DFT results

At the PET-OMAD-S (machine-learned potential) level, AuNb7 in Im-3m, #229 shows a G_Hill of 50.99 GPa, an E_Hill of 138.6 GPa, an elastic stiffness c11 of 223.7 GPa, an elastic stiffness c12 of 134.1 GPa, an elastic stiffness c44 of 55.59 GPa and a highest zone-center phonon frequency of the computed cell of 216.5 cm-1. According to PBE, zinc telluride in F-43m, #216 has a G_Hill of 22.45 GPa, an E_Hill of 57.43 GPa, an elastic stiffness c11 of 63.14 GPa, an elastic stiffness c12 of 33.40 GPa, an elastic stiffness c44 of 29.59 GPa and a ν_H of 0.279. Measurements on ZnTe (F-43m) find a shear modulus of 23 GPa (polycrystal, 298 K), a Young's modulus of 64 GPa (zincblende, isotropic polycrystal average), a C11 of 71.1 GPa (298 K), a C12 of 40.8 GPa (zincblende, 298 K), a C44 of 31.2 GPa (300 K) and a Poisson's ratio of 0.3. According to PBE, TaNb2B6 in R-3m has a G_Hill of 209.2 GPa, an E_Hill of 507.6 GPa, a highest zone-center phonon frequency of the computed cell of 799.9 cm-1, a mixing energy relative to TaB2 and NbB2 in the P6/mmm structure of -3.658 meV per atom, a ν_H of 0.213 and an isotropic aggregate V_P of 8.156 km s⁻¹. At the PET-OMAD-S (machine-learned potential) level, AlGa2As3 in P3m1, #156 shows a G_Hill of 36.95 GPa, an E_Hill of 93.17 GPa, a ν_H of 0.261, a Vickers hardness H_V from an empirical formula of 5.580 GPa, an isotropic aggregate V_P of 4.902 km s⁻¹ and a v_t (polycrystal) of 2.789 km s⁻¹. At the PBEsol level, wurtzite indium nitride in P63mc, #186 shows a G_Hill of 54.20 GPa, an E_Hill of 143.6 GPa, an elastic stiffness c11 of 215.8 GPa, an elastic stiffness c12 of 107.7 GPa, an elastic stiffness c13 of 88.94 GPa and an elastic stiffness c33 of 223.0 GPa. Measurements on it find a C12 of 104 GPa (wurtzite, 300 K). Measurements on InN (P63mc) find a C11 of 225 GPa (film, grazing-incidence inelastic x-ray scattering), a C13 of 108 GPa (film, grazing-incidence inelastic x-ray scattering) and a C33 of 265 GPa (film, grazing-incidence inelastic x-ray scattering). At the PET-OMAD-S (machine-learned potential) level, Ag2Lu in I4/mmm, #139 shows a G_Hill of 34.70 GPa, an E_Hill of 92.15 GPa, an elastic stiffness c11 of 109.0 GPa, an elastic stiffness c12 of 85.26 GPa, an elastic stiffness c13 of 67.53 GPa and an elastic stiffness c33 of 146.8 GPa. According to PBEsol, chalcopyrite copper gallium diselenide has a G_Hill of 30.73 GPa, an E_Hill of 80.51 GPa, an elastic stiffness c11 of 96.43 GPa, an elastic stiffness c12 of 57.97 GPa, an elastic stiffness c13 of 57.87 GPa and an elastic stiffness c33 of 95.61 GPa. According to PBEsol, NaInSe2 in C2/m has a G_Hill of 25.18 GPa, an E_Hill of 62.97 GPa, a highest zone-center phonon frequency of the computed cell of 201.2 cm-1, a ν_H of 0.250, an isotropic aggregate V_P of 3.829 km s⁻¹ and a v_t (polycrystal) of 2.210 km s⁻¹. At the PBEsol level, InSc2N3 in I4/mmm, #139 shows a G_Hill of 132.4 GPa, an E_Hill of 325.3 GPa, an elastic stiffness c11 of 400.9 GPa, an elastic stiffness c12 of 84.38 GPa and an elastic stiffness c13 of 122.9 GPa. At the PBEsol level, cobalt aluminide in R-3m, #166 shows a G_Hill of 125.8 GPa, an E_Hill of 310.4 GPa, an elastic stiffness c11 of 379.2 GPa, an elastic stiffness c12 of 112.9 GPa, an elastic stiffness c13 of 92.25 GPa and an elastic stiffness c33 of 397.9 GPa. Experimentally, CoAl (B2, Pm-3m) has a Young's modulus of 294 GPa. At the PET-OMAD-S (machine-learned potential) level, C15 Ni2Hf shows a G_Hill of 80.41 GPa, an E_Hill of 208.9 GPa, an elastic stiffness c11 of 258.7 GPa, an elastic stiffness c12 of 130.4 GPa, an elastic stiffness c44 of 93.54 GPa and a ν_H of 0.299. At the LDA level, Al3BN2P2 in P-4m2, #115 shows a G_Hill of 100.3 GPa, an E_Hill of 247.1 GPa, an elastic stiffness c11 of 313.4 GPa, an elastic stiffness c12 of 41.62 GPa and an elastic stiffness c13 of 113.7 GPa.